Calculated properties

Formula	Symmetry	System	Theory	Volume [Å³/atom]	experimental value
ordered In0.5Al1.5NAs	Cm, #8	-	MACE-MPA-0 (machine-learned potential)	17.4	-
Pb2AlNbO6	P4/mmm, #123	-	r2SCAN+rVV10	12.1	-
PtRh3	P4/mmm, #123	-	r²SCAN	14.1	-
ordered CdBeS0.5Te1.5	P3m1, #156	-	GGA-PBEsol	25.7	-
MgZn2Ga3	Cmmm, #65	-	PET-OMat-S (machine-learned potential)	17.6	-
Ca3YLu2Rh6	Cmmm, #65	-	r²SCAN	19.4	-
Zn5S3SeTe	R3m	-1.5% biaxial strain in the (10-10) plane	HSE12s	21.9	-
AsSe2	C2/m	-	DFT-LDA	24.0	-
Ge3C	R-3m, #166	biaxially strained by +1.6% in the (0001) plane	MACE-MPA-0 (machine-learned potential)	17.7	-
Pb7SnTe8	Fm-3m	-	BEEF-vdW	36.3	-
Li3TaSe2Te2	Cmm2, #35	[010] axis strained uniaxially by -0.75%	GGA-PBEsol	32.0	-
Hf2AlB6	P6/mmm, #191	-	GGA-PBEsol	9.3	-
ordered Sn0.5Ge0.25Si0.25	P3m1, #156	biaxially strained by +1.5% in the (11-20) plane	PET-OMAD-S (machine-learned potential)	28.0	-
ordered Zr0.5Ti0.5Al	P4/mmm, #123	-	GGA-PBEsol	17.3	-
ordered Ba0.5Ca0.5Ga2O4	Imm2, #44	at a pressure of 5 GPa	PET-OMAD-S (machine-learned potential)	13.2	Ba0.5Ca0.5Ga2O4 (Imm2) at ambient pressure: volume 14.01 Å³/atom (293 K, diffraction)
CsPbBr3	R-3c, #167	biaxially strained by +3% in the (0001) plane	MACE-MPA-0+D3(BJ) (machine-learned potential)	41.7	unstrained CsPbBr3 (Pnma): volume 39.83 Å³/atom (diffraction)
ordered WS1.25Se0.75	P3m1, #156	at a pressure of 0.5 GPa	r2SCAN+D3(BJ)	18.7	-
Ba2CaB2Se4S2	P-1, #2	-	SevenNet-0+D3(BJ) (machine-learned potential)	25.9	-
Cu2ZnBr4	P-42m, #111	at a pressure of 1.5 GPa	PET-OMAD-S (machine-learned potential)	23.2	-
ordered Mg0.25Hg0.75O	Cmmm, #65	-	SevenNet-l3i5 (machine-learned potential)	14.0	-
BeMg4SSe4	R3m, #160	-	r2SCAN+D4+SOC	23.5	-
21R-SiC	R3m	+3.6% uniaxial strain along [1-100]	Tersoff (force field)	10.6	unstrained SiC (P3m1): volume 10.34 Å³/atom (diffraction)
ordered Sn0.25Ge0.375Si0.375	Amm2, #38	-	SCAN	24.6	-
Ni3Ga2Ge	P-3m1, #164	-	DFT-LDA	11.7	-